compound; symmetry; system; method; remark; result; measured
Si2CO6; C2, #5; (001) in-plane biaxial strain of +1%; PBEsol; -; cell volume per atom 10.5 Å^3/atom; -
Fe3CoMnNi; P4mm; -; rMS-RPBEl; doubtful: it includes the strain energy of another functional's geometry; heat of formation 0.02 eV/atom; -
TlSe-type InGaTe2; -; -; HSE06; -; calculated band gap Eg 0.22 eV; -
BeCu2GeS4; I-4; -; PET-OMat-S (machine-learned potential); -; "VRH shear modulus G 40.97 GPa; Young's modulus E in the Hill approximation 105.2 GPa; elastic stiffness c11 117.5 GPa; elastic stiffness c12 64.73 GPa; elastic stiffness c13 62.88 GPa; elastic stiffness c33 112.9 GPa"; -
HfTiNbGa; P4mm, #99; -; r²SCAN; -; "density of states N(E) averaged over approximately EF ± 0.2 eV 0.954 states/eV per atom; avg. Fermi velocity vF 3.647 10⁵ m/s; VRH shear modulus G 46.34 GPa; Young's modulus E in the Hill approximation 124.1 GPa; elastic stiffness c11 164.4 GPa; elastic stiffness c12 128.7 GPa"; -
Sn2Cd2Se3Te; C2/m, #12; -; r²SCAN; -; bulk modulus 55 GPa; -
Al5P2As2Sb; R3m, #160; -; PBEsol; -; heat of formation -0.38 eV/atom; -
V5W3; P4/mmm, #123; -; PET-OMAD-S (machine-learned potential); -; heat of formation -0.06 eV/atom; -
Ag2CuAl3; P4/mmm, #123; -; r²SCAN; -; cell volume per atom 15.4 Å^3/atom; -
TiMn2P2; I4/mmm, #139; -; SevenNet-l3i5 (machine-learned potential); doubtful: it relaxed to a cell whose proportions differ from the given one's by over 8%; "elastic stiffness c44 2.62 GPa; Poisson's ratio (Hill) 0.459"; -
In3Ga3P5As; P3m1, #156; -2% axial strain in the [1-100] direction; HSE06@PBE; -; calculated band gap Eg 1.28 eV; -
scheelite-type lutetium orthovanadate; I41/a, #88; +3% axial strain in the [110] direction; PBEsol; -; "strong optical absorption onset E_onset at 10 μm⁻¹ 3.004 eV; spectral reflectance at 589 nm 19.73 %; real refractive index (589 nm) 2.598; Im(ñ) at 589 nm 0.000; real refractive index (193 nm) 2.159"; -
Sr2AuP; R3m, #160; -; HSE06; -; "calculated lowest direct bandgap 1.160 eV; VRH shear modulus G 15.57 GPa; Young's modulus E in the Hill approximation 39.83 GPa; elastic stiffness c11 57.79 GPa; elastic stiffness c12 21.87 GPa; elastic stiffness c13 16.58 GPa"; -
Y2CoIr2Pd; C2/m, #12; -; r²SCAN; not the ground state; cell volume per atom 17.5 Å^3/atom; -
Ti2VNi3; R-3m, #166; -2% axial strain in the [1-100] direction; r²SCAN; -; average Poisson strain 0.574 %; -
Ba3As2S8; P-3m1; -; PBEsol; -; cell volume per atom 25.7 Å^3/atom; -
SrMg2AlGe; I4mm, #107; -; PBEsol; -; heat of formation -0.32 eV/atom; -
BN; F-43m; +2% biaxial strain in the (111) plane, other dimensions held; PBEsol; -; "average distance from each atom to its closest neighbor 1.564 Å; distance from nitrogen to the closest atom in its first coordination shell 1.564 Å; longest N–neighbour distance in the first coordination sphere 1.590 Å"; -
AsNS2Cl6; Immm, #71; -; rev-vdW-DF2; -; heat of formation -0.35 eV/atom; -
Fe2Co3Ga; C2/m, #12; -; PET-OMat-S (machine-learned potential); -; heat of formation -0.08 eV/atom; -
diyttrium carbide electride; -; (10-10) in-plane biaxial strain of -1.5%; WC; -; "density of states N(E) averaged over approximately EF ± 0.2 eV 0.939 states/eV per atom; avg. Fermi velocity vF 2.157 10⁵ m/s"; -
CsCl-type MgY; -; -; MACE-MPA-0 (machine-learned potential); -; heat of formation -0.11 eV/atom; formation enthalpy -25.2 kJ/mol (powder)
Fe3Ni2; P-3m1, #164; -; mBEEF; -; magnetic moment per atom 2.08 μ_B/atom; Fe0.6Ni0.4 (alloy, Fm-3m): saturation moment per atom 1.673 μB (5 K, SQUID magnetometry)
Ba2UMnS6; Fm-3m, #225; +1% axial strain in the [110] direction; PBEsol; -; "largest local magnetic moment (spin contribution) 3.646 Bohr magnetons; strain energy 0.530 meV/atom; axial stress under uniaxial loading (tensile positive) 0.710 GPa"; -